Ni2CuAuSn8 (I4/mmm) by DFT (PBEsol) => cell volume per atom 22 Å³ per atom
Co2AlSi (P4/mmm) by HSE12s => cell volume per atom 11 Å³ per atom
rocksalt zirconium nitride (Fm-3m) by AM05 => cell volume per atom 12 Å³ per atom [expt.: volume 11.99 Å³/atom (diffraction)]
ScTiCo4Al2 (P4/mmm) by r²SCAN+rVV10 => cell volume per atom 12 Å³ per atom
WMoTe3Se (Cm) by r²SCAN+rVV10 => cell volume per atom 24 Å³ per atom
Ba2LuPO6 (Fm-3m), +1.6% biaxial strain in the (001) plane by PBEsol+D3(BJ) => cell volume per atom 13 Å³ per atom
Rb2LaAgI6 (P-3m1) by PET-MAD-S 1.6 (machine-learned potential) => cell volume per atom 44 Å³ per atom
ordered Si0.5Sn0.5 (Amm2) by GFN1-xTB (tight binding) => cell volume per atom 26 Å³ per atom
AcLuO3 (Cm) by DFT (PBEsol) (remark: doubtful: the cell's symmetry or starting geometry may have kept it from a lower structure) => cell volume per atom 15 Å³ per atom
TiZr3Mo2C3 (P3m1) by DFT (r2SCAN) => cell volume per atom 15 Å³ per atom
Be4Se3O (P-43m) by DFT (PBEsol) => cell volume per atom 14 Å³ per atom
YTi3 (P63/mmc) by PET-OMat-S (machine-learned potential) => cell volume per atom 21 Å³ per atom
In6NP2As3 (P3m1), +1% biaxial strain in the (0001) plane by PET-OMAD-S (machine-learned potential) => cell volume per atom 25 Å³ per atom
Si2CGe (P-4m2), at 5 GPa by PET-MAD-S 1.6 (machine-learned potential) => cell volume per atom 14 Å³ per atom
AlTlBi2 (I-42d) by hybrid DFT (HSE06) => cell volume per atom 36 Å³ per atom
ordered GaSe0.5S0.5 (P3m1), +1.5% uniaxial strain along [1-100] by rVV10 => cell volume per atom 24 Å³ per atom